Compound & Symmetry & Case & Functional & Remark & Result & experimental value \\
\hline
Sc4ZrCu & P4/mmm & - & r2SCAN+SOC & - & density of states within about 0.2 eV of the Fermi level 1.171 states/eV per atom & - \\
Y3AuCu2 & P4/mmm & - & optB88-vdW & - & density of states within about 0.2 eV of the Fermi level 0.599 states/eV per atom & - \\
CaPdAg & Imma & on the lattice of CaPdCu & DFT (r2SCAN) & - & density of states within about 0.2 eV of the Fermi level 0.275 states/eV per atom; Drude plasma energy (mean over directions) 4.653 eV; resistivity times mean free path, ρλ (mean over directions) 17.86 10⁻¹⁶ Ω m² & - \\
W2CSi & Pmc21 & - & DFT (r2SCAN) & - & density of states within about 0.2 eV of the Fermi level 0.385 states/eV per atom & - \\
ordered Hf0.5Ti0.5NiW & Imm2 & - & r2SCAN+rVV10 & - & density of states within about 0.2 eV of the Fermi level 1.160 states/eV per atom & - \\
NiPt & R-3m & biaxially strained by +1.5% in the (10-10) plane & DFT (r2SCAN) & - & density of states within about 0.2 eV of the Fermi level 0.595 states/eV per atom; mean Fermi velocity 5.564 10⁵ m/s; spin polarisation near the Fermi level -39.04 %; largest spin moment on one atom 1.004 μB; energy relative to the unstrained cell 6.954 meV/atom; mean in-plane stress, positive in tension 5.372 GPa & unstrained Ni0.5Pt0.5 (alloy, Fm-3m): ordered moment = 0.28 μB (for Ni, magnetic diffuse neutron scattering) \\
Ba2TiNbO6 & Fm-3m & at 6 gigapascals & MN12-L & - & density of states within about 0.2 eV of the Fermi level 0.210 states/eV per atom & - \\
Ru2GeGa & P4/mmm & - & DFT-PBEsol & - & density of states within about 0.2 eV of the Fermi level 0.569 states/eV per atom; mean Fermi velocity 4.729 10⁵ m/s; shear modulus (Hill average) 84.75 GPa; Young's modulus (Hill average) 226.6 GPa; elastic constant C11 388.9 GPa; elastic constant C12 155.4 GPa & - \\
TiNb2C2 & Immm & - & DFT (r2SCAN) & - & density of states within about 0.2 eV of the Fermi level 0.447 states/eV per atom; Drude plasma energy (mean over directions) 4.213 eV; resistivity times mean free path, ρλ (mean over directions) 13.52 10⁻¹⁶ Ω m² & - \\
Ta2WTiC2 & Pm & - & DFT (r2SCAN) & - & density of states within about 0.2 eV of the Fermi level 0.267 states/eV per atom; Drude plasma energy (mean over directions) 2.634 eV; resistivity times mean free path, ρλ (mean over directions) 27.65 10⁻¹⁶ Ω m² & - \\
Cs3AgTe & P63/m & -1% uniaxial strain along [0001] & hybrid DFT (HSE06) & doubtful & density of states within about 0.2 eV of the Fermi level 0.309 states/eV per atom & - \\
ReIn & P6/mmm & in the unit cell of MnIn & hybrid DFT (HSE06) & - & density of states within about 0.2 eV of the Fermi level 0.386 states/eV per atom & - \\
In2Al3AsBi4 & R3m & - & DFT (LDA) & - & density of states within about 0.2 eV of the Fermi level 0.095 states/eV per atom & - \\
WO2 & Fm-3m & +1% biaxial strain in the (001) plane, other dimensions held & DFT-PBEsol & - & density of states within about 0.2 eV of the Fermi level 1.448 states/eV per atom; mean Fermi velocity 2.033 10⁵ m/s; Drude plasma energy (mean over directions) 4.543 eV; Drude plasma energy (in the basal plane) 4.496 eV; Drude plasma energy (along c) 4.634 eV; resistivity times mean free path, ρλ (mean over directions) 5.695 10⁻¹⁶ Ω m² & - \\
Nb3Al5 & Fmm2 & - & DFT (r2SCAN) & - & density of states within about 0.2 eV of the Fermi level 0.627 states/eV per atom & - \\
Si3Sn & Pm-3m & - & rev-vdW-DF2 & doubtful & density of states within about 0.2 eV of the Fermi level 0.415 states/eV per atom & - \\
Nb & Fddd & at 3 GPa & WC & - & density of states within about 0.2 eV of the Fermi level 1.083 states/eV per atom; mean Fermi velocity 5.755 10⁵ m/s & - \\
V2CIn & P63/mmc & - & DFT (LDA) & - & density of states within about 0.2 eV of the Fermi level 0.650 states/eV per atom & - \\
InAl3 & Cmmm & - & DFT (LDA) & - & density of states within about 0.2 eV of the Fermi level 0.419 states/eV per atom & - \\
TiV4AlC2 & P-6m2 & - & r2SCAN+SOC & - & density of states within about 0.2 eV of the Fermi level 0.849 states/eV per atom & - \\
Ta2Ru2RhCo3 & C2/m & - & OFR2 & - & density of states within about 0.2 eV of the Fermi level 0.941 states/eV per atom & - \\
RuO2 & P42/mnm & +2% biaxial strain in the (110) plane & DFT (LDA) & - & density of states within about 0.2 eV of the Fermi level 0.604 states/eV per atom; energy relative to the unstrained cell 17.49 meV/atom; mean in-plane stress, positive in tension 13.79 GPa & - \\
V3WSi2 & Fmm2 & - & DFT-PBEsol & - & density of states within about 0.2 eV of the Fermi level 1.026 states/eV per atom; shear modulus (Hill average) 114.0 GPa; Young's modulus (Hill average) 292.4 GPa; Drude plasma energy (mean over directions) 3.583 eV; resistivity times mean free path, ρλ (mean over directions) 10.00 10⁻¹⁶ Ω m²; Poisson's ratio (Hill average) 0.282 & - \\
InSbNAs & R3m & - & hybrid DFT (HSE06) & - & density of states within about 0.2 eV of the Fermi level 0.303 states/eV per atom & - \\